| compound | symmetry | method | result | measured |
|---|---|---|---|---|
| BaSO4 | F-43m | r2SCAN meta-GGA | mass per unit volume 4.00 g/cm^3; ΔE vs. competing phases 152 meV atom⁻¹; cohesive energy Ec 5.03 eV/atom | BaSO4 (Pnma): cohesive energy = 2929 kJ/mol (298 K, enthalpy of atomisation at 298.15 K); BaSO4 (orthorhombic, Pnma): density = 4.5 g/cm³ (298 K) |
| K2NaLaP2 | Ibam | r2SCAN meta-GGA | calculated Eg 1.54 eV | - |
| Cs2Si2S5 | I-42m | HSE06 hybrid DFT | calculated Eg 4.45 eV | - |
| LuRhGe | Pnma | r2SCAN meta-GGA | heat of formation -1.04 eV/atom | - |
| BaV2P2 | I4/mmm | DFT (PBEsol) | total magnetic moment per atom 0.00 μB per atom | - |
| lithium gallate | P41212 | TASK | calculated Eg^dir − Eg (TASK) 0.00 eV | - |
| SrGa2Te4 | I422 | r²SCAN+rVV10 | volume per atom 32.6 Å3/atom | SrGa2Te4 (Cccm): volume = 32.54 Å³/atom (diffraction) |
| RbBiCdTe3 | Cmcm | r²SCAN+rVV10 | volume per atom 35.7 Å3/atom | - |